Calculated properties

According to PET-OMat-S (machine-learned potential), the (010) surface of SnGeTe2 in Cm (12.9 Å film) has an E$_{surf}$ of 0.2 J/m^2.

According to r²SCAN, the point defect V$_{N}^{×}$ (next to 1 In, 4 Sc and 1 Y) in YSc$_{2}$InN$_{4}$ in I4/mmm (32-atom cell) has an average displacement of first-nearest-neighbor atoms away from the defect site of 0.052 Å and a greatest distance moved by any host atom of 0.210 Å.

At the GGA-PBEsol level, the alpha-cristobalite SiO$_{2}$ (001) surface in P4$_{1}$2$_{1}$2 (8.8 Å film) shows an ionisation energy of 8.1 eV. Experiment gives SiO2 (amorphous) an ionisation energy of 9.4 eV.

At the GGA-PBEsol level, GeSi$_{2}$C$_{2}$Sn in I$\bar{4}$m2 shows an a-axis length of 3.475 Å and a lattice parameter c of 15.21 Å.

At the r²SCAN level, Mo substituting for Hf in HfTa2C3 in I4/mmm (1 in 5) shows an energy of substitution of 2.4 eV.

According to TPSS, the alpha-LiAlO$_{2}$ (11$\bar{2}$0) surface (12.7 Å film) (remark: doubtful: it includes the strain energy of another functional's geometry) has an E$_{surf}$ of 2.1 J/m^2.

According to GGA-PBE, the (110) surface of CoFe in Pm-3m (5.9 Å film) has a total magnetic moment per atom of 2.2 μB/atom.

According to GGA-PBEsol, the vacancy-ordered double perovskite Cs$_{2}$TeCl$_{6}$ (111) surface (18.1 Å film) has an E$_{surf}$ of 0.1 J/m^2.

According to GGA-PBE, the (001) surface of Pt2Ni3 in C2/m (4.2 Å film) has an E$_{surf}$ of 2.1 J/m^2.

At the HSE06@PBE level, the Mg$_{6}$S$_{3}$Te$_{2}$Se (10$\bar{1}$0) surface in P31m (12.8 Å film) shows a conduction band minimum below the vacuum level of 3.2 eV.

At the GGA-PBE level, Mn$_{3}$Sn in P6$_{3}$/mmc shows a maximum spin magnetic moment on a single atom of 1.703 μB. Measurements on Mn3Sn (P63/mmc) find an ordered moment of 3 μB (for Mn, by neutron diffraction).

At the PET-OMat-S (machine-learned potential) level, Mg$_{3}$Cd$_{3}$Te$_{5}$Se in Cm shows a bulk modulus K of 36 GPa.

According to GGA-PBE, the Ti$_{2}$CN (110) surface in P4/mmm (8.5 Å film) (remark: doubtful: it includes the strain energy of another functional's geometry) has an E$_{surf}$ of 1.3 J/m^2.

At the WC level, a two-dimensional (2D) nanosheet of TiPtS$_{3}$Te (remark: doubtful) shows an electronic density of states near the Fermi level (within about 0.4 eV) of 0.260 states/eV per atom.

According to GGA-PBE, the BaAl$_{4}$ (100) surface in I4/mmm (11.3 Å film) (remark: doubtful: it includes the strain energy of another functional's geometry) has an E$_{surf}$ of 0.8 J/m^2.

According to GGA-PBEsol, Ti$_{3}$Nb in I4/mmm has an a-axis length of 3.904 Å, a lattice parameter c of 8.804 Å, a density of 5.854 g/cm^3, a mean nearest-neighbor separation of 2.760 Å and a min. internuclear distance of 2.760 Å.

According to GGA-PBE, the point defect O$_{i}^{×}$ in Ti$_{5}$Al$_{2}$C$_{3}$ MAX phase (40-atom cell, from the pure elements) (remark: doubtful: it includes the strain energy of another functional's geometry) has an E$_{f}$ of -3.5 eV.

At the r2SCAN+D3(BJ)-ATM level, the hexagonal Y$_{2}$O$_{3}$ (11$\bar{2}$0) surface in P$\bar{3}$m1 (11.0 Å film) shows a conduction band minimum below the vacuum level of 1.2 eV. As measured, Y2O3 (Ia-3) has an electron affinity of 1.84 eV.

According to GGA-PBE, a sheet of MgSbS3 has an ionisation energy of 6.4 eV.

At the GGA-PBE level, Y$_{2}$BiO$_{2}$ in I4/mmm (under -0.75% of biaxial strain in the (001) plane (on the ordered crystal's own axes)) shows an electronic density of states near the Fermi level (within about 0.4 eV) of 0.118 states/eV per atom.

At the r²SCAN level, the point defect Ca$_{Y}$ in scheelite-type YAsO$_{4}$ (1 in 4) shows a net spin magnetic moment per cell of 1 μB and a maximum spin magnetic moment on a single atom of 0.082 μB.

According to GGA-PBE, the ordered CdSe$_{0.5}$Te$_{0.5}$ (11$\bar{2}$0) surface in R3m (6.7 Å film) has a conduction band minimum below the vacuum level of 3.9 eV.

According to GGA-PBEsol, the point defect Sb$_{Se}$ in Mg$_{2}$Zn$_{2}$S$_{3}$Se in P3m1 (1 in 4) has an a-axis length of 3.944 Å, a lattice parameter c of 13.04 Å, an average of the 4 shortest interatomic distances from the doping site of 2.552 Å and a ΔV$_{atom}$/V$_{atom}$ of 1.416 %.

According to GGA-PBEsol, the GeSc$_{2}$Se$_{2}$Te$_{2}$ (010) surface in Imm2 (11.4 Å film) has a mean nearest-neighbor separation of 2.666 Å, a separation of the film's two opposite outermost atomic planes of 9.023 Å and a min. internuclear distance of 2.583 Å.

At the MACE-MPA-0 (machine-learned potential) level, CaPt$_{3}$O$_{4}$ in Pm$\bar{3}$n shows a V/N of 12 Å³ per atom.

At the HSEsol level, the SnGe$_{2}$Se$_{2}$Te (11$\bar{2}$0) surface in P3m1 (6.2 Å film) shows a conduction band minimum below the vacuum level of 4.2 eV.

According to GGA-PBE, Sb substituting for Si (site 2 of 5) in GeSi5 in C2/m (1 in 30) (remark: doubtful: it includes the strain energy of another functional's geometry) has an energy of substitution of 0.9 eV.

At the GGA-PBEsol level, SnSi$_{5}$Ge$_{3}$C$_{3}$ in Pm shows a V/N of 16 Å³ per atom.

According to HSE06@PBE, the (001) surface of beta-TaNO in P21/c (7.7 Å film) has a computed E$_{g}$ of 3.2 eV. Experimentally, bulk TaNO (P21/c) has a band gap of 2.4 eV (powder, metal-loaded photocatalyst).

At the GGA-PBEsol level, Nb substituting for W in a sheet of WSeTe (1 in 12) (remark: doubtful) shows a work function of 5.0 eV.

According to GGA-PBE, TaNbCN in Imm2 has an enthalpy of formation of -0.7 eV per atom.

According to GGA-PBE, Sn$_{2}$GeSeTe$_{2}$ in P3m1 has a Hill shear modulus of 18.71 GPa, an E$_{Hill}$ of 46.84 GPa, an elastic constant C$_{11}$ of 73.11 GPa and an elastic constant C$_{12}$ of 19.00 GPa.